Computed values

When yttrium vanadium oxide (YVO3) (Imma, No. 74) is calculated with DFT (PBEsol), the net magnetic moment is 0.4 μB/atom. When manganese tantalum oxide (Mn2Ta2O7) (Fd-3m, No. 227) (antiferromagnetic order between adjacent (001) planes) is calculated with PBEsol+U, the net magnetic moment is 0.0 μB/atom. When Fe7Co intermetallic (Cmmm, No. 65) is calculated with DFT (PBE), the net magnetic moment is 2.2 μB/atom. When Mn3Ni3SbP2 (P-6, No. 174) is calculated with DFT (PBEsol), the net magnetic moment is 0.8 μB/atom. When FeCo2 intermetallic (P-3m1, No. 164) is calculated with r2SCAN meta-GGA, the net magnetic moment is 2.1 μB/atom. We ran PBE+U on strontium scandium chromium oxide (SrScCrO4) (Pnma, No. 62) and found that its net magnetic moment is 0.0 μB/atom. When CsMnSb (P4/nmm) is calculated with HSE06 hybrid DFT, the net magnetic moment is 0.0 μB/atom. When Co2Ge (Pnma) (-2.25% uniaxial strain along [100]) is calculated with DFT (PBE), the net magnetic moment is 0.4 μB/atom. We ran DFT-LDA on CdCr2Se4 spinel and found that its net magnetic moment is 0.9 μB/atom. As measured, it has a saturation moment per atom of 0.857 μB (extrapolated to 0 K). We ran DFT (PBE) on Y6Co2Ga intermetallic (Immm, No. 71) and found that its net magnetic moment is 0.0 μB/atom. When Mn3Co3Pt2 (P-4m2) (-0.5% uniaxial strain along [001]) is calculated with DFT (PBE), the net magnetic moment is 1.8 μB/atom. We ran AM05 on titanium vanadium niobium oxide (TiV2NbO8) (Cmm2, No. 35) (-1% uniaxial strain parallel to [001]) and found that its net magnetic moment is 0.2 μB/atom. We ran DFT-LDA on gold vanadium telluride (AuVTe2) (P-3m1, No. 164) (remark: not the ground state) and found that its net magnetic moment is 0.0 μB/atom. We ran r2SCAN meta-GGA on barium lanthanum nickel oxide (BaLaNi3O7) (Cm, No. 8) and found that its net magnetic moment is 0.0 μB/atom. When L10 MnPd is calculated with DFT-LDA, the net magnetic moment is 0.0 μB/atom. When W2CoAl5 (P4/mmm) is calculated with DFT (PBE), the net magnetic moment is 0.2 μB/atom. We ran DFT-LDA on potassium copper manganese sulfide (KCu3MnS4) (P-43m, No. 215) and found that its net magnetic moment is 0.3 μB/atom. When NbMo2CrN4 (P2/m) (+1.5% biaxial strain in the (100) plane) is calculated with AM05, the net magnetic moment is 0.1 μB/atom. When potassium lithium cobalt fluoride (K2LiCo3F12) (C2/m, No. 12) is calculated with PBE+U, the net magnetic moment is 0.2 μB/atom. When NaCl-type CeTe is calculated with DFT (PBEsol), the net magnetic moment is 0.4 μB/atom. We ran r2SCAN meta-GGA on cubic perovskite BaFeO3 (spin-polarized, FM) and found that its net magnetic moment is 0.8 μB/atom. Experimentally, BaFeO3 (cubic perovskite, Pm-3m) has a saturation moment per atom of 0.7 μB (powder, in a saturating field, magnetisation). We ran PBE+U on manganite (HMnO2) and found that its net magnetic moment is 0.0 μB/atom. We ran DFT (PBEsol) on a sheet of VSnSe4 and found that its net magnetic moment is 0.1 μB/atom. When Ni3Al (Pm-3m) (on the lattice of Ni3Sb) is calculated with DFT (PBEsol), the net magnetic moment is 0.2 μB/atom. Experiment gives unstrained Ni3Al (L12, Pm-3m) a saturation moment per atom of 0.0575 μB.